Simulation summary

Task: estimate the DFT (r2SCAN) result for CdS [P63mc].
Answer: calculated E$_g$^dir 1.507 eV
In the lab, CdS (sphalerite, F-43m) shows a band gap of 2.42 eV (298 K).

Q: What does DFT (PBEsol) give for Ag2Ga2SeTe3 [Fmm2]?
A: The cell volume per atom is 24.0 A^3/atom.

Q: What does DFT (PBE) give for Ge$_2$Sb$_2$Se$_2$Te$_3$ [Cm] (remark: doubtful: the gap is so narrow that the bands may be inverted)?
A: The conduction-band effective mass is 0.19 m_e.

Q: What does MACE-MPA-0 (machine-learned potential) give for Ag$_5$LaBa$_2$O$_6$ [C2/m]?
A: The minimum optical phonon frequency ω$_{min}$ at the Γ point (imaginary modes negative) is 29.68 cm⁻¹.

Q: What does SCAN give for chromium orthoniobate (CrNbO$_4$) [Cmcm] (remark: not the ground state)?
A: The magnetization M is 0.50 μ_B/atom.

Task: estimate the LAK result for TiVSi$_2$ [Cmmm].
Answer: DOS within ~0.2 eV of E$_F$ 0.601 states/eV per atom and ⟨v$_F$⟩ 3.581 10⁵ m/s

Q: What does DFT (PBEsol) give for Pd$_2$SbHg [Fm-3m]?
A: The calculated bandgap is 0.00 eV.

Q: What does DFT (PBE) give for GaAlNAs [P3m1] (+0.75% uniaxial strain along [0001])?
A: The avg. transverse strain ε$_T$ is -0.179 %.

Q: What does vdW-DF give for theta-aluminum(III) oxide?
A: The calculated E$_g$^dir is 4.865 eV.
Experiment gives Al2O3 (R-3c) a band gap of 8.8 eV.

Q: What does DFT (PBE) give for WTi$_4$C$_5$ [R-3m] (-0.8% (0001) biaxial strain)?
A: The DOS within ~0.2 eV of E$_F$ is 0.234 states/eV per atom, the energy difference ΔE with respect to the unstrained lattice is 2.447 meV per atom and the mean in-plane stress σ$_∥$ (positive = tensile) is -4.758 GPa.

Q: What does PBE+D3(BJ) give for arsenic(V) fluoride (AsF$_5$) [I4/m] (-0.8% (001) biaxial strain)?
A: The cell length c is 3.858 Å, the theoretical density is 3.481 g/cm3, the mean nearest-neighbour (NN) spacing is 1.761 Å, the shortest bond length from As to its first coordination sphere is 1.728 Å, the maximum distance from As to its first-shell neighbors is 1.929 Å and the lattice strain perpendicular to the (001) planes is 0.052 %.

Q: What does DFT (PBE) give for ordered ZnS$_{0.75}$Te$_{0.25}$ [Cm] (at a pressure of 2 GPa)?
A: The conduction-band effective mass is 0.16 m_e.